First-principles data

Ge₂SiO₆ (space group P4₂/mnm, No. 136), compare: mixture
functional: PBEsol
PBEsol equilibrium volume: 8.88 Å³/atom
energy of formation ΔEf (GGA-PBEsol): -2.077 eV per atom

Sc₂Ir₅AlB₂ (space group P4/mbm, No. 127), compare: mixture
functional: PBEsol
PBEsol equilibrium volume: 13.09 Å³/atom
energy of formation ΔEf (GGA-PBEsol): -0.930 eV per atom

calcium carbide (CaC₂) (space group I4/mmm, No. 139), compare: mixture
functional: PBEsol
PBEsol equilibrium volume: 15.41 Å³/atom
energy of formation ΔEf (GGA-PBEsol): 0.075 eV per atom
experiment: formation enthalpy = -62.7 kJ/mol (298 K); CaC2 (P-1): volume = 16.32 Å³/atom (diffraction)

Ca₂YSe (space group P4/nmm, No. 129), compare: mixture
functional: PBEsol
PBEsol equilibrium volume: 32.64 Å³/atom
energy of formation ΔEf (GGA-PBEsol): -0.916 eV per atom